Computed values

[r²SCAN] PaInF6 (R-3, rhombohedral): volumetric mass density = 5.54 g cm⁻³, E_compound − E_competing phases = 70 meV per atom, cohesive energy of the solid = 5.23 eV atom⁻¹
[r²SCAN] Mg4Sb2S (R3m, rhombohedral): volumetric mass density = 3.44 g cm⁻³, E_compound − E_competing phases = 120 meV per atom, cohesive energy of the solid = 2.86 eV atom⁻¹
[r²SCAN] ThCu2Li2S4 (R-3m, rhombohedral): high-frequency dielectric constant ε∞ (r2SCAN) = 7.30
[r²SCAN] Ti2UO6 (C2/m, monoclinic): volumetric mass density = 6.34 g cm⁻³, E_compound − E_competing phases = -13 meV per atom, cohesive energy of the solid = 7.00 eV atom⁻¹; vs experiment: density = 6.36 g/cm³ (brannerite, single crystal, X-ray density)
[r2SCAN, from the elastic constants] Sn2ZnCuEu2 (P3m1, trigonal): longitudinal sound velocity vl (polycrystalline average) = 3.42 km/s, transverse elastic wave velocity vt of the polycrystalline material = 2.04 km/s, ΘD (elastic) = 224 K
[GGA-PBEsol] CrH2 (Pnma, orthorhombic): E_form = -0.02 eV atom⁻¹
[r²SCAN] Ni2LiSi2 (I4/mmm, tetragonal): volumetric mass density = 4.48 g cm⁻³, cohesive energy of the solid = 4.43 eV atom⁻¹, DOS at the Fermi level = 0.36 per eV per atom
[r2SCAN+U] WVBa2O6 (P4/mmm, tetragonal): average volume per atom = 13.2 A^3/atom
[HSE] SnICl (Pnma): calculated band-gap energy = 3.05 eV
[r2SCAN+rVV10] Re2MoRbAs3 (Pm, monoclinic): E_form = -0.28 eV atom⁻¹
[r2SCAN+rVV10] tetragonal CsPb2Cl5 (I4/mcm): average volume per atom = 29.6 A^3/atom; vs experiment: volume = 30.19 Å³/atom (223 K, diffraction)
[r2SCAN+rVV10] K2TcCl6 (P21/c): maximum local moment m_max = 2.06 μB, volume magnetization μ0M = 0.00 T, energy of the lowest non-ferromagnetic order relative to the ferromagnetic state = -11 meV per magnetic atom
[r²SCAN] PbPtTh (F-43m, cubic): calculated band-gap energy = 0.00 eV
[r²SCAN] ThLiNaN2 (P-3m1, trigonal): E_form = -1.03 eV atom⁻¹
[r²SCAN] BaLu2O4 (P2/c): E_form = -3.51 eV atom⁻¹
[r²SCAN] SnMnF6 (R-3, rhombohedral): volumetric mass density = 4.13 g cm⁻³, E_compound − E_competing phases = -93 meV per atom, cohesive energy of the solid = 4.29 eV atom⁻¹; vs experiment: density = 3.98 g/cm³ (LiSbF6 type, pycnometry)